We ran DFT (PBE) on InGa2PAs2 (P3m1, no. 156) (uniaxial [11-20] strain of +3%) (remark: without LO-TO splitting) and found that its highest phonon wavenumber at q = 0 (without LO–TO splitting) is 310 cm-1.
When Hg3ZnTe4 (Cmmm, no. 65) is calculated with r2SCAN meta-GGA, the density of electronic states g(E) within roughly 0.2 eV on either side of the Fermi level is 0.426 states/eV per atom.
We ran MACE-MPA-0 (machine-learned potential) on YScInN3 (P3m1) (-1.6% biaxial strain in the (11-20) plane) and found that its mean atomic volume is 12.8 Å^3/atom.
When Rb (Im-3m, no. 229) is calculated with BLYP (remark: doubtful: the pseudopotential, basis or grid may have caused an error), the mean atomic volume is 77.7 Å^3/atom. Experiment gives it a volume of 88.70 Å³/atom (90 K, diffraction).
When YZnIn (Imma, no. 74) is calculated with DFT (PBE), the mean atomic volume is 22.4 Å^3/atom.
When SiO2 (C2/c, no. 15) (uniaxial [001] strain of +1.6%) is calculated with r2SCAN meta-GGA, the theoretical minimum vertical band gap is 6.248 eV. In experiments on unstrained SiO2 (P42/mnm), the optical gap is 8.75 eV (single crystal, 290 K, optical absorption threshold).
We ran optB88-vdW on 2H-WSe2 ((0001) biaxial strain, ε = -1%) and found that its lowest Γ-point phonon frequency excluding acoustic modes (imaginary reported as negative) is 21.40 cm-1.
When Bi2RuFeO6 (R3, no. 146) is calculated with DFT-LDA, the theoretical bandgap energy is 0.00 eV.
When SnPtSe4 (C2/m, no. 12) is calculated with PBE+D3(BJ), the density of states at the Fermi level is 0.110 states/eV per atom.
We ran DFT (PBE) on CaY (Pm-3m) (-3% uniaxial strain along [110]) and found that its mean atomic volume is 35.5 Å^3/atom.
When HfIr2 (Fd-3m, no. 227) is calculated with DFT (PBEsol), the lowest Γ-point phonon frequency excluding acoustic modes (imaginary reported as negative) is -87.66 cm-1.
We ran PET-OMat-S (machine-learned potential) on LaBi2TiO6 (R3, no. 146) and found that its C44 is 24.63 GPa, its Poisson's ratio (Voigt–Reuss–Hill average) is 0.368, its polycrystalline longitudinal elastic wave velocity v_l is 3.992 km/s, its S-wave velocity of the polycrystalline material is 1.826 km/s and its elastic-constant Debye temperature T_D is 247.5 K.